Computed values

Within PBEsol, monoclinic As1 Ge1 P1 Pb1 (Cm, No. 8) is found to have a mean density of states in a window of roughly ±0.4 eV centred on E<sub>F</sub> of 0.361 states/eV per atom.
An ultrathin sheet of S2 W1 (bilayer, one layer rotated by 180°, S directly above W) was studied in GLLB-SC, where its calculated minimum direct band gap equals 2.402 eV.
trigonal As1 In3 Sb2 (P3m1, No. 156) was studied in PBEsol, where its formation energy from the elements equals -0.1 eV atom⁻¹.
Ta2NbVC2 (P3m1) (1 + 1 superlattice) was studied in SevenNet-0 (machine-learned potential), where its atomic volume equals 14 Å3/atom.
Within PBE, orthorhombic ordered Cs<sub>0.25</sub>K<sub>0.25</sub>Na<sub>0.5</sub>Au (Pmmm, No. 47) (superlattice, 2/2 stacking) is found to have a volumetric mass density of 7.235 g/cc, a mean nearest-neighbour distance of 3.172 angstrom, a lattice parameter a of 3.863 angstrom, a length of lattice vector b of 7.793 angstrom, a unit-cell parameter c of 15.34 angstrom and an average nearest-neighbor distance around Cs (CN = 14) of 3.783 angstrom.
Within SevenNet-0 (machine-learned potential), monoclinic Ge1 Mg1 Na2 O4 (C2/m, No. 12) is found to have a formation energy from the elements of -2.0 eV atom⁻¹.
tetragonal Fe1 Mn2 Ni4 Pd1 (P-4m2, No. 115) (superlattice, 2/2 stacking) was studied in MACE-MPA-0 (machine-learned potential), where its formation energy from the elements equals -0.1 eV atom⁻¹.
Al2Ga2P2AsSb (P-4) (2 + 2 superlattice) was studied in RPBE+D3, where its CBM effective mass equals 0.17 mₑ.
hexagonal ordered Al<sub>0.5</sub>Ga<sub>0.5</sub>N (P-6m2, No. 187) (superlattice, 3/3 stacking) was studied in HSE06@PBE, where its calculated energy gap equals 2.9 eV.
Within optB88-vdW, hexagonal Al1 O4 Sb1 (P6<sub>3</sub>mc, No. 186) is found to have a formation energy from the elements of -1.7 eV atom⁻¹.
Within PBE+D3(BJ), an ultrathin sheet of S1 Se1 V1 (remark: doubtful) is found to have a work function Φ of 5.4 eV.
orthorhombic As1 I1 S1 (Pnma, No. 62) was studied in GLLB-SC (remark: doubtful), where its hole effective mass m<sub>h</sub>* harmonically averaged over directions equals 0.543 mₑ.
YAuGe (P63mc) was studied in r2SCAN, where its atomic volume equals 21 Å3/atom. Measurements on YAuGe (P63mc) find a volume of 20.52 Å³/atom (diffraction).
Within LDA, Ta3Ti3BSi2 (P31m) (2 + 2 superlattice) (remark: doubtful: it includes the strain energy of another functional's geometry) is found to have a formation energy from the elements of -0.6 eV atom⁻¹.
CdHgS2 (Pmn21) was studied in PBEsol, where its formation energy from the elements equals -0.4 eV atom⁻¹.
Within HSE06+D3(BJ), an ultrathin sheet of ordered In<sub>0.5</sub>Ga<sub>0.5</sub>S<sub>0.5</sub>Se<sub>0.5</sub> is found to have a calculated minimum direct band gap of 2.887 eV.